Simulation summary

With PET-OMat-S (machine-learned potential), we obtain for Hg2SeTe (P3m1) a mean atomic volume of 33.9 A^3/atom.
Calculations on V2CaO6 (C2/m) (+1% uniaxial strain along [001]) with PBE yield a calculated minimum direct band gap of 2.841 eV.
With SevenNet-l3i5 (machine-learned potential), we obtain for Mo2WHfN4 (P2/m) (+0.5% biaxial strain in the (100) plane) a mean atomic volume of 10.6 A^3/atom.
Calculations on InAlN2 (P3m1) (P3m1 order with 12% unlike pairs) with PBE yield a mean atomic volume of 13.3 A^3/atom.
With PBEsol, we obtain for CaF2-type CoSi2 a mean atomic volume of 12.5 A^3/atom. Experiment gives CoSi2 (Fm-3m) a volume of 12.87 Å³/atom (diffraction).
Calculations on Zn4CdMg3O8 (Pm) (+1.2% biaxial strain in the (001) plane) with r2SCAN yield a cell parameter a of 5.301 Å, a cell parameter along the b axis of 6.701 Å, a lattice parameter c of 5.613 Å, a D_calc of 4.788 g/cm^3, an average nearest-neighbor distance of 1.983 Å and a minimum distance from Cd to its nearest neighbors of 2.169 Å.
With PBE, we obtain for VBi2SbO8 (I-4) a hole conductivity effective mass (directional harmonic mean) of 1.296 m_0.
With PET-OMAD-S (machine-learned potential), we obtain for WHfN2 (P-6m2) a bulk elastic modulus of 291 GPa.